{"formula": "Ti₄WNi₃", "sg": "P4/mmm, #123", "xc": "LDA+SOC", "calculated band-gap energy [eV]": 0.00}
{"formula": "W₈NbMo", "sg": "P1̄, #2", "xc": "vdW-DF2", "calculated band-gap energy [eV]": 0.00}
{"formula": "MoWN", "sg": "Pmmn, #59", "xc": "MS-B86bl", "calculated band-gap energy [eV]": 0.00}
{"formula": "InGa2Al3As4Sb2", "sg": "Cm", "case": "-3% uniaxial strain along [100]", "xc": "HISS", "calculated band-gap energy [eV]": 1.12}
{"formula": "ordered In₀.₈Ga₀.₂N", "sg": "Imm2, #44", "xc": "HISS", "calculated band-gap energy [eV]": 1.48, "experimental value": "In0.8Ga0.2N (alloy, P63mc): band gap 0.98 eV (film, 10 K, photoluminescence)"}
{"formula": "RhPt₂Zn₃", "sg": "P4/mmm, #123", "xc": "HISS", "calculated band-gap energy [eV]": 0.00}
{"formula": "HgAl4As4Se", "sg": "R3m", "xc": "evGW0@r2SCAN", "calculated band-gap energy [eV]": 2.08}
{"formula": "Ba2SeH2", "sg": "P-3m1", "case": "at 2 GPa", "xc": "LDA", "calculated band-gap energy [eV]": 1.57}